Calculations on TaRhAu2 (space group #123) with LDA (remark: without LO-TO splitting) yield a highest Γ-point phonon frequency of 190 cm^-1.
With r²SCAN, we obtain for cuprous hexafluoroantimonate (space group #148) (remark: without LO-TO splitting) a highest Γ-point phonon frequency of 540 cm^-1.
Calculations on VTaCB (space group #187) with PBEsol (remark: without LO-TO splitting) yield a highest Γ-point phonon frequency of 747 cm^-1.
With LDA, we obtain for Mg4PdAg (space group #123) (remark: without LO-TO splitting) a highest Γ-point phonon frequency of 301 cm^-1.
Calculations on ordered In0.5Al0.5P0.25As0.75 (space group #160) with GFN1-xTB (tight binding) (remark: without LO-TO splitting) yield a highest Γ-point phonon frequency of 365 cm^-1.
With LDA, we obtain for LaAlSn (space group #187) (remark: without LO-TO splitting) a highest Γ-point phonon frequency of 318 cm^-1.
With SevenNet-0 (machine-learned potential), we obtain for Cs2PdClBr3 (space group #38) (remark: without LO-TO splitting) a highest Γ-point phonon frequency of 278 cm^-1.
With r²SCAN, we obtain for ZnH4O2Br2 (space group #12) (remark: without LO-TO splitting) a highest Γ-point phonon frequency of 3624 cm^-1.
With PBEsol, we obtain for ordered Sn0.6Ge0.2Si0.2 (space group #160) (remark: without LO-TO splitting) a highest Γ-point phonon frequency of 355 cm^-1.
With PBEsol, we obtain for Y4Rh3Pd (space group #123) (remark: without LO-TO splitting) a highest Γ-point phonon frequency of 205 cm^-1.
With PBEsol, we obtain for PtTe5 (space group P2/m) (+2.25% shear strain between [010] and [100]) (remark: without LO-TO splitting) a highest Γ-point phonon frequency of 165 cm^-1.
Calculations on TaPd2Ni (space group #123) with HSE03 (remark: without LO-TO splitting) yield a highest Γ-point phonon frequency of 222 cm^-1.
With r²SCAN, we obtain for zirconium disulphide (space group #11) (remark: without LO-TO splitting) a highest Γ-point phonon frequency of 352 cm^-1. In experiments on ZrS2 (P-3m1), the highest zone-centre phonon is 335 cm⁻¹ (Raman at room temperature).
Calculations on LaCdAsO (space group #129) (on the lattice of LaZnAsO) with SevenNet-0 (machine-learned potential) (remark: without LO-TO splitting) yield a highest Γ-point phonon frequency of 477 cm^-1.
Calculations on Cu3Au-type Pt3In (+1.6% biaxial strain in the (111) plane) with HISS (remark: without LO-TO splitting) yield a highest Γ-point phonon frequency of 187 cm^-1.
Calculations on Ca4SeTe3 (space group R3m) with HSE06 (remark: without LO-TO splitting) yield a highest Γ-point phonon frequency of 234 cm^-1.
With PBEsol, we obtain for Mg2La2Ag3AuIn2 (space group #5) (remark: without LO-TO splitting) a highest Γ-point phonon frequency of 245 cm^-1.
Calculations on shandite-type Ni3In2Se2 (-2.25% biaxial strain in the (11-20) plane) with r²SCAN (remark: without LO-TO splitting) yield a highest Γ-point phonon frequency of 347 cm^-1.
With PBEsol, we obtain for CaAg (space group #63) (remark: without LO-TO splitting) a highest Γ-point phonon frequency of 179 cm^-1.
With r²SCAN, we obtain for Rb2K2CdP2 (space group #166) (remark: without LO-TO splitting) a highest Γ-point phonon frequency of 341 cm^-1.
With PET-OMAD-S (machine-learned potential), we obtain for Zr3Au3Cu2 (space group P-62m) (remark: without LO-TO splitting) a highest Γ-point phonon frequency of 234 cm^-1.
Calculations on α-diantimony tritelluride with r²SCAN+D3(BJ) (remark: without LO-TO splitting) yield a highest Γ-point phonon frequency of 174 cm^-1. When it is measured, the highest zone-centre phonon is 165.3 cm⁻¹ (rhombohedral layered tetradymite type, single crystal, 300 K, Raman spectroscopy).
With rVV10, we obtain for 3R-NbSe2 (space group R3m) (remark: without LO-TO splitting) a highest Γ-point phonon frequency of 266 cm^-1.
With PBEsol, we obtain for LaScPt2 (space group #38) (remark: without LO-TO splitting) a highest Γ-point phonon frequency of 180 cm^-1.